Task: estimate the GW (G₀W₀@PBE) result for cubic strontium fluoride.
Answer: theoretical direct band gap 10.35 eV

Task: estimate the HSE06@PBE result for KZnP [P-6m2, No. 187].
Answer: theoretical direct band gap 1.802 eV

Task: estimate the HSE06@PBE result for GeSiC2 [P-4m2, No. 115] (uniaxial strain ∥ [001]: +0.5%).
Answer: theoretical direct band gap 2.670 eV

Experiment gives LiO (P63/mmc) at ambient pressure an optical gap of 3.0 eV (powder, 295 K, UV/Vis diffuse reflectance).
Task: estimate the GW (G₀W₀@PBE) result for hexagonal lithium peroxide [P63/mmc, No. 194] (external pressure of 1.5 GPa).
Answer: theoretical direct band gap 5.358 eV

When BaS (Fm-3m) is measured, the smallest direct gap is 3.94 eV (NaCl type, single crystal, 2 K, direct gap at X point).
Task: estimate the GW (G₀W₀@PBE) result for rock-salt barium sulphide.
Answer: theoretical direct band gap 3.622 eV

Q: What does HSE06 give for tetragonal PTO?
A: The theoretical direct band gap is 3.684 eV.

Q: What does r2SCAN+rVV10 give for Ge5Si [P3m1, No. 156] (biaxial ε∥ = +0.75%, (11-20) plane)?
A: The theoretical direct band gap is 0.614 eV.

Task: estimate the PBE0@PBE result for AlB3N4 [P-4m2, No. 115] (biaxial ε∥ = -1.5%, (100) plane).
Answer: theoretical direct band gap 5.327 eV

Q: What does PBE+D3+U give for zinc silicon nitride [R-3m, No. 166] (ε_biax = +2% in the (11-20) plane, all other strains zero)?
A: The theoretical direct band gap is 2.783 eV.

Experimentally, MgZn2O3 (alloy, P63mc) has a band gap of 3.99 eV (film, optical transmission).
Task: estimate the HSE06@PBE result for MgZn2O3 [I-4m2] (+2% biaxial strain in the (100) plane).
Answer: theoretical direct band gap 3.081 eV

Task: estimate the HSEsol result for YScIn2N4 [P4mm].
Answer: theoretical direct band gap 1.665 eV

Task: estimate the HSEsol result for TiSi2C3 [I-4m2] (+3% biaxial strain in the (001) plane).
Answer: theoretical direct band gap 1.667 eV

Measurements on unstrained ZnSe (F-43m) find a band gap of 2.6 eV (0 K).
Q: What does HSEsol give for zinc-blende ZnSe [F-43m, No. 216] (ε_biax = +2% in the (111) plane, all other strains zero)?
A: The theoretical direct band gap is 2.124 eV.

Task: estimate the PBEsol result for MgZnSe2 [P3m1, No. 156] (biaxial ε∥ = +2%, (0001) plane).
Answer: theoretical direct band gap 1.376 eV

When unstrained BAs (F-43m) is measured, the smallest direct gap is 4.12 eV (298 K, ellipsometry).
Task: estimate the PBE0@PBE result for cubic boron arsenide [F-43m, No. 216] (ε_biax = +2.4% in the (110) plane, all other strains zero).
Answer: theoretical direct band gap 4.323 eV

Task: estimate the WC result for half-Heusler ScPdSb.
Answer: theoretical direct band gap 1.173 eV